| Crystal | Symmetry | System | Theory | Calculated lowest direct bandgap [eV] | experiment |
|---|---|---|---|---|---|
| 2H-MoTe2 | P6_3/mmc | +1.5% biaxial strain in the (0001) plane | HSE06@PBE | 1.358 | unstrained MoTe2 (P63/mmc): smallest direct gap 1.06 eV (spectroscopic ellipsometry) |
| Zn6SeS2Te3 | P31m | +1.6% biaxial strain in the (0001) plane, other dimensions held | HSE06@PBE | 1.160 | - |